Ru$_{6}$ZnGaSn$_{4}$ (P6/mmm, no. 191) by BLYP+SOC → density of states N(E) averaged over approximately E$_{F}$ ± 0.4 eV 1.135 states/eV per atom, max. atomic spin moment m$_{s}$ 0.460 μ_B, largest magnitude of the atomic orbital moment μ$_{L}$ 0.051 μ_B
Zn3AsBrCl2 (Pm) by DFT (r2SCAN) → average bond length from Cl to its 2 closest atoms 2.457 Å, average bond length from Br to its 2 closest atoms 2.433 Å
CrCo2Al (Fm-3m), -1% biaxial strain in the (001) plane by PBEsol+SOC → density of states N(E) averaged over approximately E$_{F}$ ± 0.2 eV 1.021 states/eV per atom, max. atomic spin moment m$_{s}$ 1.505 μ_B, largest magnitude of the atomic orbital moment μ$_{L}$ 0.012 μ_B
SiP (R3m, no. 160) by GW (G₀W₀@r²SCAN) → calculated band gap 0.99 eV; vs measured: SiP (Cmc21): band gap = 1.71 eV
MgZn$_{3}$Se$_{2}$Te$_{2}$ (P3m1, no. 156), at 4 GPa by hybrid DFT (HSE06) → minimum optical phonon frequency ω$_{min}$ at the Γ point (imaginary modes negative) 25.20 cm-1
TaIrPdNi (I$\bar{4}$m2, no. 119) by MACE-MPA-0 (machine-learned potential) → bulk modulus 239 GPa
BaCaAu2Ag2 (P-3m1) by DFT (PBEsol) → bulk modulus 55 GPa
Zn$_{2}$SeTe (Pmm2, no. 25) by DFT (r2SCAN) → minimum optical phonon frequency ω$_{min}$ at the Γ point (imaginary modes negative) 40.94 cm-1, average κ$_{L}$ at room temperature 9.884 W m-1 K-1, average lattice thermal conductivity of the isotopically pure crystal at room temperature 10.25 W m-1 K-1